{"compound": "Ca3Mg3In2", "space_group": "No. 189", "system": "(10-10)-oriented surface, 20.8 Å film", "method": "DFT-PBEsol", "surface energy γ [J m-2]": 0.86}
{"compound": "ordered ZrSe1.5Te0.5", "space_group": "No. 9", "system": "2D sheet, 2 layers", "method": "r2SCAN+rVV10", "conduction band minimum below the vacuum level [eV]": 5.14}
{"compound": "CsRbTeCl4Br2", "space_group": "No. 119", "method": "DFT-r2SCAN", "E_mix (ref. Cs2TeCl4Br2 and Rb2TeCl4Br2, both I4/mmm) [meV/atom]": 1.600}
{"compound": "ordered In0.75Ga0.25P", "space_group": "No. 121", "system": "(100)-oriented surface, 5.8 Å film", "method": "DFT-HSE06", "computed band gap [eV]": 1.54, "measured": "In0.75Ga0.25P (P63mc): band gap 1.6 eV (nanostructure, 10 K, photoluminescence assigned to band-to-band emission)"}
{"compound": "gold difluoride", "space_group": "No. 64", "system": "2D sheet, 4 layers", "method": "r2SCAN+D3(BJ)", "cleavage energy E_cl [J m-2]": 0.43}
{"compound": "NbNiAs", "space_group": "No. 62", "system": "(001)-oriented surface, 7.2 Å film", "method": "r2SCAN+rVV10", "mean density of states in a window of roughly ±0.2 eV centred on E_F [states/eV per atom]": 0.579}
{"compound": "Ti2Ru", "space_group": "No. 63", "system": "(110)-oriented surface, 8.9 Å film", "method": "DFT-HSE06", "remark": "doubtful: it includes the strain energy of another functional's geometry", "surface energy γ [J m-2]": 2.70}
{"compound": "Ta3ZnC2", "space_group": "No. 194", "method": "rMS-RPBEl", "mean density of states in a window of roughly ±0.4 eV centred on E_F [states/eV per atom]": 0.382}